1. In2AlN3 (space group #36): r2SCANh calculated least direct gap 2.02 eV, density 6.13 g/cm³, energy above competing phases 11 meV/atom
2. Ti5Al2C3 (space group #166), Sb as a dilute alloying solute: r²SCAN heat of solution of Sb on Al's site -1.54 eV, heat of solution of Sb on Al's site at saturation -0.64 eV, change of volume by one atom of Sb on Al's site 1.7 Å³
3. Ti8ON7 (space group #225): r²SCAN shear modulus 186 GPa, Young's modulus 458 GPa
4. InAl2N3 (space group #36): HSE06 bulk modulus in HSE06 189 GPa, shear modulus in HSE06 105 GPa, Young's modulus in HSE06 265 GPa
5. Ti5ON4 (space group #71), neutral vacancy on the N sublattice, μ_N at the N-rich limit: r²SCAN formation energy 3.1 eV
6. Na3SbSe3 (space group #198): G0W0@r2SCAN calculated excess of the least direct gap over the band gap by G0W0, before the exciton 0.09 eV
7. LaGa6 (space group P4/nbm): r2SCAN+rVV10 density 6.60 g/cm³, energy above competing phases 14 meV/atom, cohesive energy 3.62 eV/atom, states at Fermi level 0.16 per eV per atom
8. Cs2NiAs2 (space group #63): r2SCAN+rVV10 density 5.05 g/cm³, energy above competing phases -29 meV/atom, cohesive energy 3.08 eV/atom
9. ordered K0.5Na0.5S (space group #194): r2SCAN+rVV10 shear modulus 14 GPa, Young's modulus 35 GPa
10. Zr4Zn2O (space group #227): r²SCAN mean surface energy of the equilibrium shape 1.83 J/m², share of the equilibrium shape on its main form of face 35 %, flatness of the equilibrium shape 1, elongation of the equilibrium shape 1, sphericity of the equilibrium shape 0.98, formation energy of a 5 nm particle -0.814 eV per atom
11. LiI (space group P63mc), (10-10) surface, atoms: as cut: r2SCAN+rVV10 semilocal ionisation energy 6.18 eV, semilocal electron affinity 1.15 eV; vs lab value: LiI (Fm-3m): ionisation energy 7.3 eV (photoemission threshold), electron affinity 1.4 eV
12. Rb2LiMoCl6 (space group Fm-3m), (100) surface: r2SCAN+U+rVV10 surface energy 0.4 J/m²
13. Tl2ZnSnS4 (space group I-42m): r²SCAN formation energy -0.6 eV per atom
14. ordered SrCd0.5Zn1.5 (space group #8): r²SCAN mean energy of a set of vacancies 0.92 eV
15. CoAuSn2 (space group #164): r2SCAN+rVV10 volume 19 Å³ per atom
16. BaBi2O4 (space group C2/m): HSE06 calculated band gap 3.7 eV
17. LiHf5Te10 (space group #2), (01-1) surface plane: r2SCAN+rVV10 surface energy 0.2 J/m²
18. alpha-quartz silicon dioxide: r²SCAN static dielectric constant 4; vs lab value: static permittivity 4.5 (quartz, approximate)
19. LaAl11 (space group I41/amd), (411) surface: r²SCAN surface energy 1.0 J/m²
20. Pb6O(BO3)3Br (space group #57): r2SCAN+rVV10 volume 17 Å³ per atom
21. LaMgPd2Al (space group #129), neutral vacancy on the Pd sublattice, μ_Pd at the Pd-rich limit: r²SCAN formation energy 1.7 eV
22. ZrMoSi (space group #62): r²SCAN surface energy of the lowest termination of the easiest face 2.32 J/m²
23. Ba24HfSn7O40 (space group I-4m2): HSE06 calculated band gap 3.0 eV
24. Sr2InGe3 (space group #156): r²SCAN shear modulus 26 GPa, Young's modulus 65 GPa
25. Na2ZnSnS4 (space group #82): r2SCAN+rVV10 shear modulus 9 GPa, Young's modulus 24 GPa
26. NaSr7Cu8O16 (space group #139): r2SCAN+U magnetic moment 0.0 μB per atom
27. YAlTeO6 (space group #163): HSE06 calculated band gap 5.6 eV
28. Cu8Al7VO16 (space group #166): B3LYP density 5.01 g/cm³, energy above competing phases 8 meV/atom
29. Ba4In6O13 (space group #45): r2SCANh calculated least direct gap 1.60 eV, density 6.67 g/cm³, energy above competing phases 32 meV/atom
30. ditantalum boride (Ta2B) (space group #140): r²SCAN volume 14 Å³ per atom; vs lab value: volume 13.56 Å³/atom (diffraction)
31. CaBi4O8 (space group P-1), (10-1) surface: r²SCAN ionization energy 4.5 eV
32. Sm3ThAs4 (space group #65): r2SCAN+rVV10 (remark: 4f levels left out) calculated band gap 0.0 eV